DFT results

With GFN1-xTB (tight binding), we obtain for a sheet of Mo3S4Se2 a lowest optical phonon frequency at Γ (imaginary shown as negative) of 88.08 cm-1.
Calculations on Ag1 Ga1 S2 (space group I-42d) (on the lattice of AgGaSe2) with r2SCAN yield a theoretical lowest direct band-gap energy E_dir of 1.149 eV. Experiment gives unstrained Ag1 Ga1 S2 (I-42d) a band gap of 2.67 eV (powder, UV-visible diffuse reflectance).
Calculations on ordered Sb2S1.5Te1.5 (space group C2/m) (+2% biaxial strain in the (001) plane) with r²SCAN+D3(BJ) yield an energy relative to the unstrained structure of 4.103 meV per atom and a direction-averaged in-plane stress σip (positive for tension) of 1.082 GPa.
With PBE+D3, we obtain for BaS (space group P63/mmc) (+2.4% uniaxial strain along [1-100], other dimensions held) an energy relative to the unstrained structure of 3.479 meV per atom and a uniaxial tensile stress (negative in compression) of 1.590 GPa.